## ordered NaCl₀.₅Br₀.₅ (#166), biaxial ε∥ = +2%, (10-10) plane
GGA-PBE results
mean atomic volume: 25.7 A^3/atom

## AgNiSbBr (#160), pressure: 4.5 GPa
GGA-PBE results
mean atomic volume: 20.8 A^3/atom

## scheelite SrWO4 (I41/a), at 2.5 GPa
MACE-MPA-0 (machine-learned potential) results
mean atomic volume: 14.9 A^3/atom

## Eu₂Ni₂Ga (#55)
PBE+U results
mean atomic volume: 22.0 A^3/atom

## CdCl2 (P42/mnm)
PET-MAD-S 1.6 (machine-learned potential) results
mean atomic volume: 25.5 A^3/atom
measured: CdCl2 (R-3m): volume 24.94 Å³/atom (diffraction)

## FeSb₂S₄ (#62)
GGA-PBEsol results
remark: doubtful
mean atomic volume: 18.9 A^3/atom
measured: volume 21.65 Å³/atom (diffraction)

## Se (#12), pressure: 3 GPa
GGA-PBE results
mean atomic volume: 22.0 A^3/atom
measured: Se (P21/c) at ambient pressure: volume 28.47 Å³/atom (173 K, diffraction)

## ordered In₀.₅Ga₀.₅S (#123)
PW91 results
mean atomic volume: 21.1 A^3/atom

## Ta2Nb2As4SbP3 (Cm), -1.5% biaxial strain in the (010) plane
GGA-PBEsol results
mean atomic volume: 17.2 A^3/atom

## FeO (#225), biaxial ε∥ = +1%, (001) plane
PET-OMat-S (machine-learned potential) results
mean atomic volume: 10.5 A^3/atom
measured: unstrained FeO (Fm-3m): volume 10.12 Å³/atom (298 K, diffraction)

## AlB₃P₄ (#25), pressure: 1.5 GPa
r2SCAN+D3(BJ) results
mean atomic volume: 17.0 A^3/atom

## W (Im-3m)
GGA-PBEsol results
mean atomic volume: 15.7 A^3/atom
measured: volume 15.85 Å³/atom (diffraction)

## VMo2C3 (P-6m2)
SevenNet-l3i5 (machine-learned potential) results
mean atomic volume: 10.1 A^3/atom

## FeCoNi₂ (#25)
vdW-DF results
mean atomic volume: 11.6 A^3/atom

## Ta2WCN2 (Pm)
PET-MAD-S 1.6 (machine-learned potential) results
mean atomic volume: 11.4 A^3/atom

## PtSi (#186)
PW91 results
mean atomic volume: 19.8 A^3/atom
measured: PtSi (Pnma): volume 14.79 Å³/atom (diffraction)

## SnCO4 (C2), at 7.5 GPa
GGA-PBEsol results
mean atomic volume: 9.8 A^3/atom

## Li₄TaBiNb₂O₁₂ (#146), -1.5% [0001] uniaxial strain
SevenNet-l3i5 (machine-learned potential) results
mean atomic volume: 11.2 A^3/atom

## NiZnSSe (#8)
MACE-MPA-0 (machine-learned potential) results
mean atomic volume: 19.7 A^3/atom

## BC₂N (#17), -1% [001] uniaxial strain
MACE-MPA-0+D3(BJ) (machine-learned potential) results
mean atomic volume: 5.9 A^3/atom

## ordered Hg₀.₁₂₅Zn₀.₈₇₅Te (#6)
SevenNet-0 (machine-learned potential) results
mean atomic volume: 30.4 A^3/atom

## ZrNbCl₆ (#225)
SevenNet-0 (machine-learned potential) results
mean atomic volume: 31.0 A^3/atom

## MgMn3S4 (P-3m1), at 1.5 GPa
GGA-PBE results
mean atomic volume: 16.6 A^3/atom

## PdSe₂ (#194)
vdW-DF-C09 results
mean atomic volume: 20.3 A^3/atom
measured: PdSe2 (Pbca): volume 21.20 Å³/atom (diffraction)